TaNb2VO10 in Amm2 by PBE (remark: doubtful) => hole mass (harmonic mean over directions) 3.087 m_e
CLLC in P4/mmm, tetragonal by TPSS (remark: doubtful) => hole mass (harmonic mean over directions) 4.275 m_e
Zr4VC5 in R-3m, +0.75% biaxial strain in the (0001) plane by PBEsol => volume 12.0 Å³/atom
W4SeTe7 in Pm by rVV10 => volume 26.0 Å³/atom
SnCd2Te3 in I4/mmm by LDA => formation energy -0.24 eV/atom
InGaTe2 in P-6m2 by PBE+D3(BJ) => density 5.629 g/cm³, mean distance to the nearest neighbour 2.691 Å, lattice constant a 4.184 Å, lattice constant c 17.11 Å, mean distance from the Te site to its 3 nearest neighbours 2.772 Å
ZrGeO4 in Cmmm by LDA => volume 10.8 Å³/atom; vs experiment: ZrGeO4 (I41/a): volume 10.41 Å³/atom (diffraction)
potassium tungstate in C2/m, monoclinic, +1.6% biaxial strain in the (001) plane, other dimensions held by PET-OMAD-S (machine-learned potential) => energy relative to the unstrained cell 1.874 meV/atom, mean in-plane stress, positive in tension 0.985 GPa
Cs2FeCdC6N6 in Fm-3m, cubic by PBE => volume 19.8 Å³/atom
NiAg in R-3m, rhombohedral by EAM (force field) => shear modulus (Hill average) 37.02 GPa, Young's modulus (Hill average) 101.2 GPa, elastic constant C11 189.7 GPa, elastic constant C12 100.7 GPa, elastic constant C13 90.71 GPa, elastic constant C33 200.2 GPa
Fe3GaB in Pm-3m, spins ferromagnetic by PBE => volume 11.3 Å³/atom
Ta4RuAl11 in C222, orthorhombic by MACE-MPA-0 (machine-learned potential) => lowest optical phonon at the zone centre (negative if imaginary) 58.11 cm⁻¹